DFT results

| formula | symmetry | system | method | remark | result | measured |
|---|---|---|---|---|---|---|
| SrTa2O6 | P4/mmm | - | DFT (PBEsol) | - | polycrystalline shear modulus in the Voigt-Reuss-Hill approximation 97.71 GPa; isotropic Young's modulus in the Voigt–Reuss–Hill (VRH) scheme 254.1 GPa; C11 450.7 GPa; C12 62.55 GPa; C13 111.2 GPa | - |
| Hf3ScP2 | P-4m2 | - | PET-OMat-S (machine-learned potential) | - | bulk modulus B 134 GPa | - |
| Sn₃Hf₂S₄Se₆ | P3m1 | - | PET-OMat-S+D3(BJ) (machine-learned potential) | - | lowest optical phonon frequency at Γ (imaginary shown as negative) 10.14 cm⁻¹ | - |
| HgCaBaP₂ | Cmc2₁ | - | HSE06 hybrid DFT | - | theoretical smallest direct gap 1.175 eV; direction-averaged hole mass mh (harmonic mean) 0.276 m0 | - |
| Sn2PtS3Se3 | P3m1 | - | HSE06+D3 | - | unit cell dimension a 3.687 angstrom; length of lattice vector c 17.75 angstrom; volumetric mass density 6.087 g/cc; nearest-neighbor distance averaged over all atoms 2.548 angstrom; distance from platinum to the closest atom in its first coordination shell 2.421 angstrom; longest Pt–X distance (X = first-shell neighbor) 2.480 angstrom | - |
| IrFe₃ | P4/mmm | ε_biax = +3.6% in the (001) plane, all other strains zero | r2SCAN meta-GGA | doubtful | average Fermi velocity 4.310 10⁵ m/s | - |
| C₆H₉N₃Se₂ | P2₁ | - | DFT-LDA | - | theoretical band gap Eg 1.15 eV | - |
| VRh | Pmma | on the lattice of TaRh | DFT (PBEsol) | - | bulk modulus B 114 GPa | - |
| NbPb₂ScO₆ | Amm2 | - | r2SCAN meta-GGA | doubtful | electron effective mass m* 1.04 m0 | - |
| Zn₂Cd₃Te₅ | I-4m2 | - | PET-OMAD-S (machine-learned potential) | - | C44 23.70 GPa; isotropic Poisson ratio (VRH) 0.321; aggregate compressional wave velocity VP 3.357 km/s; vt (polycrystal) 1.723 km/s; Debye characteristic temperature from elastic data 181.6 K | - |
| lanthanum lutetium oxide (LaLuO₃) | R-3c | - | HSE06 hybrid DFT | - | theoretical band gap Eg 5.74 eV | LaLuO3 (Pnma): optical gap 5.6 eV (at an unstated temperature, on a single crystal) |
| Ti₂TaC | Cmmm | - | PET-OMat-S (machine-learned potential) | - | bulk modulus B 155 GPa | - |
| Nb₅Ti₂ | R-3m | - | RPA@r2SCAN | - | formation energy from the elements 0.04 eV atom⁻¹ | - |
| Al₂GaB₂As₅ | R3m | - | PET-MAD-S 1.6 (machine-learned potential) | - | formation energy from the elements -0.19 eV atom⁻¹ | - |
| Au₂MnIn | Fm-3m | constrained to the MgMnAu₂ lattice | DFT (PBEsol) | - | nearest-neighbor distance averaged over all atoms 2.767 angstrom; In-site bond length averaged over the 8 nearest neighbours 2.767 angstrom | - |
| Pb₅S₂SeTe₂ | I4mm | +2.4% (110) biaxial strain | BLYP | - | electron effective mass m* 1.56 m0 | - |